{"compound": "Pd₂TeSe₆", "space_group": "P3̄1m", "method": "AM05", "volume [Å^3/atom]": 20.9}
{"compound": "MgZnSeTe", "space_group": "Pmm2", "method": "PBEsol", "volume [Å^3/atom]": 27.3}
{"compound": "MgAl2O4 spinel", "space_group": "Fd-3m", "system": "-1.5% uniaxial strain along [111]", "experiment": "unstrained MgAl2O4 (Fd-3m): volume 9.42 Å³/atom (diffraction)", "method": "MACE-MPA-0 (machine-learned potential)", "volume [Å^3/atom]": 9.6}
{"compound": "CI₃F", "space_group": "Pnma", "method": "PBEsol+D3(BJ)", "volume [Å^3/atom]": 27.9}
{"compound": "Ti₂Cu₃", "space_group": "P4/nmm", "system": "+2.4% equibiaxial strain in (001)", "experiment": "unstrained Ti2Cu3 (P4/nmm): volume 13.67 Å³/atom (diffraction)", "method": "MACE-MPA-0 (machine-learned potential)", "volume [Å^3/atom]": 14.2}
{"compound": "UPb", "space_group": "I4₁/amd", "experiment": "volume 27.57 Å³/atom (diffraction)", "method": "PBEsol", "volume [Å^3/atom]": 25.5}
{"compound": "β-copper(I) aluminate", "experiment": "CuAlO2 (R-3m): volume 10.04 Å³/atom (diffraction)", "method": "r2SCAN", "volume [Å^3/atom]": 11.0}
{"compound": "ordered Zr₆Al₀.₅Ga₀.₅O", "space_group": "R3̄", "system": "+1.5% equibiaxial strain in (0001)", "method": "PBEsol", "volume [Å^3/atom]": 19.4}